Computed values

tetragonal cadmium thiogallate (CdGa2S4) [I-4] by LDA → E_form -0.77 eV per atom
Sn3Si7 [I-4m2], +1.5% uniaxial strain along [001] by PBEsol → mean atomic volume 23.9 Å^3/atom
fcc tungsten by PW91 → mean atomic volume 16.5 Å^3/atom [measured: W (Im-3m): volume 15.85 Å³/atom (diffraction)]
monoclinic Fe2Rb3CsO5 [C2/c] by PBE+U → net spin moment 0.00 μB per atom
monoclinic ordered MnS0.5Te0.5 [P21/m], -2.4% uniaxial strain parallel to [001] by PBE → mean atomic volume 19.9 Å^3/atom
orthorhombic ordered Mg0.75Cd0.25F2 [Cmmm], +3% uniaxial strain parallel to [100] by PBEsol → d_max from Mg to its first coordination shell 2.051 Å, average transverse strain -0.568 %
rhombohedral MoTi4C2N3 [R3m] by PET-MAD-S 1.6 (machine-learned potential) → bulk modulus B_0 258 GPa
orthorhombic AlSc2YN4 [Fmmm] by PBEsol → crystal density 4.753 g/cc, average nearest-neighbor distance 2.208 Å, length of lattice vector a 6.371 Å, lattice constant b 9.047 Å, c 12.70 Å
orthorhombic ordered Ta0.5Nb0.5WS4 [Pmm2] by PBE+D3(BJ) → mean atomic volume 18.1 Å^3/atom
orthorhombic TiVNbHfO8 [Pmmm] by HSE06 → net spin moment 0.16 μB per atom
tetragonal Al2TlCAs [P4mm], +2% biaxial strain parallel to (001) by revTPSS → elastic strain energy 5.965 meV atom⁻¹, average of the two in-plane principal stresses (tension taken as positive) 2.310 GPa
MnP-type cobalt arsenide, -1.5% biaxial strain parallel to (001) by PW91 → N(E) within ~0.2 eV of E_F 0.579 states/eV per atom, electron spin polarization in an energy window around E_F 19.67 %, largest atomic spin magnetic moment 0.287 μ_B
BaLi2Se2 [I4/mmm] by GW (G0W0@PBE) → theoretical direct band gap 2.871 eV
orthorhombic In3SbBi2 [Pmm2], -2% biaxial strain parallel to (001) by PBE+D3 → average of the two in-plane principal stresses (tension taken as positive) -1.114 GPa
B1 lanthanum phosphide, shear strain of +1.2% between the [110] and [001] directions by PBEsol → elastic strain energy 0.387 meV atom⁻¹, τ 0.389 GPa
tetragonal PbRbI2Br [P4/mmm], at 2 GPa by PBE → volume strain ε_V -9.438 %